W3Fe in No. 166
functional: PET-OMat-S (machine-learned potential)
volume: 15.2 Å³/atom

ordered Ta0.25Nb0.75C in No. 12, at 3 GPa
functional: PBE
volume: 11.2 Å³/atom

ordered Hf0.25Zr0.75Si2 in No. 38
functional: PET-OMAD-S (machine-learned potential)
remark: without LO-TO splitting
top optical phonon: 438 cm-1

ordered Sc0.5In0.5N in No. 123, +1.5% uniaxial strain along [001], other dimensions held
functional: PBEsol
remark: without LO-TO splitting
top optical phonon: 479 cm-1

YSbTe4 in No. 187, at 1.5 GPa
functional: PBEsol
density of states within about 0.2 eV of the Fermi level: 0.565 states/eV per atom

HfNbIr2O8 in C2/m
functional: SevenNet-0 (machine-learned potential)
bulk modulus: 206 GPa

MnFe7B4 in No. 35
functional: PBE
density of states within about 0.4 eV of the Fermi level: 0.894 states/eV per atom
spin polarisation near the Fermi level: 0.93 %
largest spin moment on one atom: 1.802 μB

B3 aluminum arsenide, -0.5% biaxial strain in the (001) plane
functional: PBE
volume: 23.4 Å³/atom
expt.: unstrained AlAs (F-43m): volume = 22.67 Å³/atom (diffraction)

ordered Cd0.5Zn0.5O in No. 187
functional: MACE-MPA-0 (machine-learned potential)
volume: 14.2 Å³/atom

CSi3O8 in No. 65
functional: PBE+D3(BJ)
hole mass (harmonic mean over directions): 1.418 m_e

MgSiO3 in R3c
functional: PBE+D3(BJ)
volume: 8.5 Å³/atom
expt.: MgSiO3 (Pbca): volume = 10.39 Å³/atom (diffraction)

ordered Sn0.25Si0.75O2 in No. 156
functional: PBE
remark: doubtful: it includes the strain energy of another functional's geometry
energy of formation: -2.25 eV/atom

CdGa2As2 in No. 65, at 6 GPa
functional: r2SCAN+D3(BJ)
computed band gap: 0.00 eV

ordered Ta0.25Nb0.75Te2 in No. 156
functional: PBE
remark: doubtful: it includes the strain energy of another functional's geometry
energy of formation: -0.44 eV/atom

Sb2AsPSe8, sheet
functional: HSE06@PBE
computed band gap: 1.13 eV

ordered Ge0.1Si0.9 in No. 44
functional: PBE
remark: doubtful: it includes the strain energy of another functional's geometry
energy of formation: 0.01 eV/atom

WCoSi in No. 151
functional: BLYP
energy of formation: 0.09 eV/atom

Sc3InGa2N6 in No. 156
functional: PBEsol
computed smallest direct gap: 1.589 eV

CdZnIn4O8 in No. 216
functional: MACE-MPA-0 (machine-learned potential)
volume: 13.9 Å³/atom

ordered In0.5Ga0.5N in No. 156, at 8 GPa
functional: PET-MAD-S 1.6 (machine-learned potential)
remark: without LO-TO splitting
top optical phonon: 701 cm-1

SrHfO3 in Pnma, +3.6% biaxial strain in the (001) plane
functional: PBEsol
remark: doubtful
energy relative to the unstrained cell: 29.53 meV/atom

ZrWSn2Se4S4 in C2/m, -0.75% biaxial strain in the (100) plane
functional: r2SCAN
lattice constant a: 12.94 Å
lattice constant b: 7.705 Å
lattice constant c: 7.183 Å
density: 5.267 g/cm³
mean distance to the nearest neighbour: 2.539 Å
shortest distance from Zr to its first shell of neighbours: 2.578 Å

Sn3S2Se4 in No. 12
functional: PET-OMat-S (machine-learned potential)
remark: doubtful: it includes the strain energy of another functional's geometry
energy of formation: -0.33 eV/atom

NbAl5 in No. 182
functional: PBE
energy of formation: -0.21 eV/atom

MgCNi3 in No. 221, -1.6% uniaxial strain along [001]
functional: PBE
density of states within about 0.2 eV of the Fermi level: 0.873 states/eV per atom
energy relative to the unstrained cell: 2.411 meV/atom
uniaxial stress, positive in tension: -4.481 GPa

AlTaO4 (aluminum tantalate) in No. 30
functional: PBEsol
computed band gap: 3.64 eV

Cu3Se2Te in No. 156, +3% biaxial strain in the (0001) plane
functional: PBEsol
volume: 21.1 Å³/atom

Pd5B in No. 139, -2.4% uniaxial strain along [110]
functional: PET-OMAD-S (machine-learned potential)
energy relative to the unstrained cell: 4.447 meV/atom
uniaxial stress, positive in tension: -4.042 GPa

WTe2 (tungsten ditelluride), atomically thin sheet, +0.8% uniaxial strain in its plane, at right angles to a shortest lattice vector
functional: PBE
ionization energy: 4.72 eV

InAl7N8 in P4/mmm, +1% biaxial strain in the (001) plane
functional: PBEsol
lattice constant a: 2.971 Å
lattice constant c: 16.44 Å
density: 4.759 g/cm³
mean distance to the nearest neighbour: 1.988 Å
shortest distance from In to its first shell of neighbours: 2.101 Å
longest distance from In to its first shell of neighbours: 2.310 Å

Sr2MnAlO6 in No. 123
functional: PBEsol
volume: 10.8 Å³/atom

MgGa2Sb2 in No. 166
functional: LDA
density of states within about 0.2 eV of the Fermi level: 0.146 states/eV per atom